First-principles data

* NaCl-type CaS, under uniaxial strain of -1% in the [001] direction: PBEsol+D3 theoretical band gap 2.22 eV [measured: unstrained CaS (Fm-3m): band gap 4.4 eV]
* β′-ZnAu, at a pressure of 10 GPa: DFT-PBE volume 15.1 Å³ per atom [measured: ZnAu (Pm-3m) at ambient pressure: volume 15.58 Å³/atom (diffraction)]
* Sn2CuAg in No. 164: DFT (r2SCAN) bulk modulus 74 GPa
* TaNaN2 in No. 166: DFT-PBE theoretical band gap 1.30 eV
* InAlN2 in R3m: PET-OMAD-S (machine-learned potential) volume 12.9 Å³ per atom
* PtCoNiAl3 in P4mm: DFT-PBE density of states within about 0.2 eV of the Fermi level 0.511 states/eV per atom
* epsilon-TiH2 in I4/mmm: DFT (r2SCAN) density of states within about 0.2 eV of the Fermi level 0.329 states/eV per atom
* NbSiC2 in No. 115: DFT-PBEsol elastic constant C33 320.8 GPa, elastic constant C44 45.29 GPa, Poisson's ratio (Hill average) 0.362, longitudinal speed of sound in a polycrystal 7.697 km/s, transverse speed of sound in a polycrystal 3.578 km/s, elastic Debye temperature 522.3 K